WHfO<sub>4</sub> [Cmmm, orthorhombic]; DFT-PBEsol; incompressibility: 254 GPa
GeBiSbSe<sub>4</sub> [R3m, rhombohedral]; DFT (LDA); incompressibility: 49 GPa
SiGe5N8 [I-4]; DFT-PBEsol; incompressibility: 203 GPa
scandium aluminate (ScAlO<sub>3</sub>) [C2/m, monoclinic]; rigid-ion Morse (force field); incompressibility: 192 GPa; vs experimental value: ScAlO3 (Pnma): bulk modulus 218 GPa (isothermal equation of state from diffraction to 5.2 GPa)
GaIn<sub>5</sub>As<sub>2</sub>P<sub>4</sub> [P1, triclinic]; PET-OMat-S (machine-learned potential); incompressibility: 56 GPa
GaInTe<sub>5</sub> [I-4, tetragonal]; DFT-PBEsol; incompressibility: 21 GPa
Ni<sub>2</sub>GeSi [Pmn2<sub>1</sub>, orthorhombic]; DFT-PBEsol; incompressibility: 168 GPa
Zn<sub>3</sub>HgCdS<sub>5</sub> [R3m, rhombohedral]; DFT-PBEsol; incompressibility: 69 GPa
HfZn<sub>2</sub>O<sub>4</sub> [Fd-3m, cubic]; DFT-PBEsol; incompressibility: 173 GPa
In<sub>4</sub>AsPN<sub>2</sub> [P-42m, tetragonal]; DFT-PBEsol; incompressibility: 87 GPa
GaLuO<sub>3</sub> [R3c, rhombohedral]; DFT-PBE; incompressibility: 137 GPa
Ga₃AlInAsSb₄ [Cm]; PET-OMat-S (machine-learned potential); incompressibility: 45 GPa